Calculated properties

According to r2SCAN+rVV10, CdIn4P4Se (R3m, No. 160) has a cell volume per atom of 26.0 Å³ per atom.

According to r2SCAN+rVV10, Li2Nb2Rh2TlIn (P-4m2, No. 115) has a cell volume per atom of 15.7 Å³ per atom.

At the r2SCAN meta-GGA level, SrPo3 (C2/m, No. 12) shows a cell volume per atom of 42.4 Å³ per atom.

At the r2SCAN+rVV10 level, La8Mg2P3S6 (R-3m, No. 166) shows a cell volume per atom of 24.7 Å³ per atom.

At the r2SCAN meta-GGA level, Na2TlW2Mo2O12 (Pmma, No. 51) shows a cell volume per atom of 12.3 Å³ per atom.

At the r2SCAN meta-GGA level, Dy2Ni2Sb (P4/mbm) shows a cell volume per atom of 19.5 Å³ per atom.

According to HSE06 hybrid DFT, Mg4Zn5V6O24 (I-4) has a cell volume per atom of 11.5 Å³ per atom.

At the r2SCAN meta-GGA level, In2O3 (P42cm, No. 101) (spin-restricted) shows a cell volume per atom of 13.2 Å³ per atom. Experiment gives In2O3 (R-3c) a volume of 12.61 Å³/atom (diffraction).

According to DFT (PBEsol), W2Mo5Tc4RuAl2 (P4/mmm, No. 123) has a cell volume per atom of 14.7 Å³ per atom.

According to r2SCAN meta-GGA, Cr6AlSi2B6 (Cmmm, No. 65) has a cell volume per atom of 8.9 Å³ per atom.

At the r2SCAN+rVV10 level, Cs2CdGeSe4 (C2/c) shows a cell volume per atom of 33.9 Å³ per atom.

According to r2SCAN+U, Mg2TaVO6 (R3) has a cell volume per atom of 10.7 Å³ per atom.

At the r2SCAN meta-GGA level, HgZn3(CN2)4 (I-42m, No. 121) shows a cell volume per atom of 14.0 Å³ per atom.

According to HSE06+D3, Al2CS (P-3m1, No. 164) has a cell volume per atom of 14.8 Å³ per atom.

According to r2SCAN+rVV10, KSb2O4 (Fd-3m, No. 227) has a cell volume per atom of 17.1 Å³ per atom.

At the HSE06 hybrid DFT level, ReAlSi (P4/nmm, No. 129) shows a cell volume per atom of 13.4 Å³ per atom.